Simulation summary

When K on Ti's site in amorphous Ti35Al15N50 (mean over sites) is calculated with PBEsol on r2SCAN geometries (remark: not checked against measurements; a learned potential made the glass; only 1 site gave a value; sites were chosen for an easy hop of the host's atom), the attractive interaction energy with a neighbouring Ti vacancy (negative if repulsive) is 1.45 eV and the migration barrier into a neighboring Ti vacancy is 0.24 eV.
We ran RPBE//r2SCAN+rVV10 on the etch step *InF + F2(g) → *InF-F + F (on 1 As), where F is shared with In (F2 splitting its F-F bond; once the site has reacted with 1 F2) on clean InAs(110) (lateral cell area of 1.57 nm²) (remark: not checked against measurements; a barrierless path may exist; a higher saddle may lie on the way; a lower path may exist; the saddle covers only a later part of the step; the saddle covers only part of the step) and found that its activation energy of the reverse reaction is 0.01 eV.
When a copper interstitial defect next to a substitutional boron impurity at the silicon site in α-quartz SiO₂ (total spin moment of 1 μB in the +1 charge state and 0 μB in the 0 charge state) is calculated with HISS, the total mass-weighted distortion ΔQ (+1/0) is 5.22 amu^½ Å and the peak atomic displacement for the +1/0 charge-state pair is 0.50 Å.
We ran r2SCAN meta-GGA on a Zn atom (bonded to 4 O; 3.22 Å from the defect) at an O vacancy (charge +2; the missing O was bonded to 4 In; nearest metals In at 2.3 Å, In at 2.5 Å, In at 2.6 Å, Zn at 3.2 Å and In at 3.4 Å) in amorphous In-Ga-Zn oxide (In:Ga:Zn = 4:2:3) (remark: not checked against measurements; a learned potential made the glass; without the cell's charged background, about 0.2 eV higher per unit of positive charge; with the core hole its sign may differ) and found that its Zn 1s binding energy shift without final-state effects, relative to the Zn average in the defect-free film is -0.03 eV and its Zn 1s binding energy shift without final-state effects, relative to the same atom in the absence of the defect is -0.01 eV.
When a Zn atom (bonded to 3 O; 3.97 Å from the defect) at an O vacancy with one H 4.0 Å away (charge +1; as H on metal; the missing O was bonded to 1 In and 2 Zn; the metals nearest to the vacant site are Zn at 1.8 Å, In at 2.2 Å, Zn at 2.3 Å, In at 2.8 Å and Ga at 3.1 Å) in a-InGaZnO₄ obtained at a quenching rate of 270 K ps⁻¹ is calculated with LAK on r2SCAN geometries (remark: such values missed their lab check; a learned potential made the glass; includes a lasting rearrangement of the glass), the ⁶⁷Zn quadrupolar coupling constant C_Q is 39.0 MHz.
We ran harmonic transition-state theory on optB88-vdW//rev-vdW-DF2 on the surface reaction HCl* + O* → OH* + Cl* on the Si/Ti-terminated Ti₅Si₃(0001) surface (remark: the same calculation in rev-vdW-DF2 missed its lab check on barriers; the program warned about an electronic state; an adsorbed atom has sunk below the surface) and found that its log₁₀(k1/s⁻¹), forward step, per site with θ = 1 for each adsorbed reactant, T = 200 °C is 8.4, its log₁₀(k1/s⁻¹), forward step, per site with θ = 1 for each adsorbed reactant, T = 300 °C is 9.1 and its log₁₀(k1/s⁻¹), forward step, per site with θ = 1 for each adsorbed reactant, T = 400 °C is 9.6.
When a substitutional rhodium impurity at the hafnium site in m-HfO₂ (charge +2, spin 3/2, about C1 symmetry, nucleus: Rh with 6 O at 1.85 to 2.13 Å, part of the defect and with the most spin) is calculated with PBEsol on HSE06 geometries (remark: a lower, rearranged state exists), the spin-up minus spin-down electron count in the atom's Voronoi cell is 1.103 electrons.
When Ru on Zn's site in wurtzite ZnO (P63mc) (net spin 1 μB at charge +3 and 0 μB at charge +2) is calculated with HISS (remark: such values missed their lab check), the reorganization energy in charge state +3, from the optimized geometry of charge state +2 is 0.87 eV, the Huang–Rhys S of the final charge state +3 after a vertical transition at the geometry of charge state +2 is 24, the effective phonon energy at charge +3, +3/+2 configuration coordinate is 32 meV, the reorganization energy in charge state +2, from the optimized geometry of charge state +3 is 0.97 eV, the Huang–Rhys S of the final charge state +2 after a vertical transition at the geometry of charge state +3 is 25 and the effective phonon energy at charge +2, +3/+2 configuration coordinate is 34 meV.
When an In atom (neighbours O at 2.07, 2.12, 2.15, 2.16 and 2.44 Å; H at 2.07 Å; nearest metal Zn at 3.00 Å; 2.07 Å from the defect) at an O vacancy with one H 2.3 Å away (charge 0; as H on metal; the missing O was bonded to 2 In and 1 Ga; the metals nearest to the vacant site are Ga at 1.7 Å, In at 1.8 Å, In at 2.5 Å, Ga at 2.9 Å and Zn at 3.1 Å) in amorphous 2:3:1 indium-gallium-zinc oxide is calculated with HSE06 on r2SCAN geometries (remark: a learned potential made the glass; this form is never the stable one in HSE06), the s contribution to the local spin moment in the PAW sphere is 0.013 electrons, the α minus β p-electron population in the atom's PAW sphere is 0.018 electrons and the atomic d spin population ρd within the PAW radius is 0.010 electrons.
We ran RPBE on NbP (I4₁md) (crystallizing in a NbAs-type lattice) and found that its unit cell dimension a is 3.361 Å and its unit cell dimension c is 11.487 Å. In the lab, it shows a = 3.335, c = 11.379 Å (non-centrosymmetric tetragonal, 300 K, powder XRD).
When an O atom (bonded to 4 In; 3.87 Å from the defect) at an O vacancy (charge +2; the missing O was bonded to 4 In; nearest metals In at 2.3 Å, In at 2.4 Å, In at 2.5 Å, In at 2.8 Å and In at 3.0 Å) in amorphous indium-gallium oxide (2:1 In:Ga) is calculated with r2SCAN meta-GGA (remark: such values missed their lab check; a learned potential made the glass), the ¹⁷O quadrupole coupling C_Q (eQV_zz/h) is -2.87 MHz and the ηQ is 0.80.
We ran harmonic transition-state theory on optB88-vdW//rev-vdW-DF2 on the reaction CH3C(CH3)NCHCH* → CH3C(CH3)N* + C2H2* on Al-terminated Ni2Al3(10-11) (remark: the same calculation in rev-vdW-DF2 missed its lab check on barriers) and found that its base-10 logarithm of the forward reaction rate constant in s⁻¹ at 200 °C is 6.2, its base-10 logarithm of the forward reaction rate constant in s⁻¹ at 300 °C is 7.8, its base-10 logarithm of the forward reaction rate constant in s⁻¹ at 400 °C is 8.9 and its log10 of the reverse rate constant in s⁻¹ at 300 °C, per site at unit coverages is -2.1.
We ran r2SCAN meta-GGA on an O atom (bonded to 3 Ga; 2.81 Å from the defect) at interstitial H (charge -1; as a hydroxyl; nearest metals Ga at 2.3 Å, Ga at 2.6 Å, Ga at 2.7 Å, Zn at 3.0 Å and Ga at 3.2 Å) in amorphous gallium-zinc oxide (5:1 Ga:Zn) (remark: such values missed their lab check; a learned potential made the glass; metals trap two of the electrons; includes a lasting rearrangement of the glass) and found that its ¹⁷O quadrupole coupling C_Q (eQV_zz/h) is 6.02 MHz and its ηQ is 0.18.
We ran HSE06 hybrid DFT on an O vacancy near the interface of amorphous Al2O3 on amorphous SiO2 (0.9 Å into the amorphous SiO2 from interface 1, total charge 0, reaction: Si-Si + a free H atom → Si• + H-Si, or a bridge of H) (remark: one path at one site in one model; not checked against measurements) and found that its reverse reaction barrier is 0.36 eV.
When a random atom in amorphous indium-zinc oxide (1:2 In:Zn) (no defects introduced) is calculated with LAK ΔSCF on r2SCAN geometries (remark: not checked against measurements; a learned potential made the glass), the Zn 2p ΔBE spread (1σ over 14 sites) is 0.22 eV, the site-averaged Zn 2p CLS in 4-fold oxygen coordination (9 sites, site BE minus mean Zn BE in the defect-free film) is 0.07 eV and the site-averaged Zn 2p CLS in 5-fold oxygen coordination (3 sites, site BE minus mean Zn BE in the defect-free film) is -0.02 eV.
We ran r2SCAN meta-GGA on a free-standing (0001) slab, 1.75 nm thick, of TaSi₂ (P6₂22) (8-layer slab) and found that its DOS at EF is 0.559 states/(eV atom).
We ran DD-PBE0 on HSE06 geometries on a hydrogen interstitial defect next to a substitutional titanium impurity at the hafnium site in ordered Hf₀.₅Zr₀.₅O₂ (Pc) (polar orthorhombic phase, Hf and Zr in alternate (001) planes, charge -2, spin 1/2, about C1 symmetry, nucleus: Ti with 7 O at 2.05 to 2.51 Å, part of the defect and with the most spin) and found that its spin-up minus spin-down electron count in the atom's Voronoi cell is 0.912 electrons.
We ran LAK on r2SCAN geometries on an O atom (bonded to 3 In and 1 Zn; 3.43 Å from the defect) at an O vacancy with one H 2.5 Å away (charge -1; as H on metal; the missing O was bonded to 3 In and 1 Zn; the metals nearest to the vacant site are In at 1.6 Å, In at 1.8 Å, Zn at 2.7 Å, In at 2.7 Å and In at 3.3 Å) in amorphous 5:1:3 indium-gallium-zinc oxide (remark: such values missed their lab check; a learned potential made the glass; metals trap two of the electrons, and in HSE06 such forms are almost never as stable as charge +1) and found that its ¹⁷O quadrupole coupling C_Q (eQV_zz/h) is 2.22 MHz.
We ran HSE06 on r2SCAN geometries on a Zn atom (bonded to 5 O; 3.65 Å from the defect) at interstitial H (charge -1; as H on metal; nearest metals In at 1.9 Å, In at 2.0 Å, Zn at 2.7 Å, In at 2.9 Å and In at 3.5 Å) in amorphous indium-zinc oxide (5:1 In:Zn) (remark: such values missed their lab check; a learned potential made the glass; usually not the lowest form at this charge; includes a lasting rearrangement of the glass; the sign means little, as η is near 1) and found that its ⁶⁷Zn quadrupolar coupling constant C_Q is 23.7 MHz.
We ran RPBE at r2SCAN's lattice on interstitial carbon next to substitutional arsenic in C (Fd3̄m) (charge +2, C1 but nearly Cs symmetry, local vibrational mode: the 2nd highest of 3 found about its light atoms) and found that its harmonic vibrational frequency is 1633 1/cm.
We ran r2SCAN molecular dynamics on the In PKA in ordered In₀.₅Ga₀.₅As (CuAu-ordered zinc-blende lattice, recoiling atom coordinated by 4 As, 144-atom supercell at 0 K, launched along [-0.52 -0.3 1] (24° from the nearest bonded neighbour), 1.1 Å impact parameter on the As atom 2.4 Å ahead, one trajectory, recoil energy 17.2 eV) and found that its PKA displacement magnitude Δr(t = 7.21 fs) is 0.38 Å, its PKA displacement magnitude Δr(t = 11.55 fs) is 0.61 Å, its PKA displacement magnitude Δr(t = 16.17 fs) is 0.83 Å, its PKA displacement magnitude Δr(t = 24.32 fs) is 1.15 Å, its PKA displacement magnitude Δr(t = 33.14 fs) is 1.40 Å and its PKA displacement magnitude Δr(t = 50.62 fs) is 1.84 Å.
We ran TASK on V_O–S complex near the a-HfO₂/a-In₂O₃ interface (within non-crystalline HfO₂, 5.4 Å from interface no. 1) (remark: one site in one model; a metastable level in HSE06; the same calculation in HSE06 missed its lab check) and found that its (+2/+1) charge transition level above the a-In₂O₃ VBM is 1.49 eV and its (+1/0) charge transition level above the a-In₂O₃ VBM is 0.36 eV.
When the breaking of the Ge-O bond in a cluster model of SiGe, GeH(SiH₃)₂-OH, by HF with H₃O⁺ participation in the aqueous phase (3 additional explicit water molecules, 1 M preassociated etchant, associative pathway) is calculated with LC-ωPBE-D3(BJ)/SMD//B3LYP-D4 (remark: this method missed its lab check; a structure keeps a stray imaginary mode), the Gibbs free energy of association of the separated reactants into the reactant complex at 25 °C is 5.6 kJ/mol.
We ran RPBE on rescaled PBEsol geometries on a free-standing (111) slab, 3 nm thick, of Ni (Fm3̄m) (15-layer slab) (remark: this method missed its lab check on elements' work functions) and found that its work function Φ is 4.82 eV.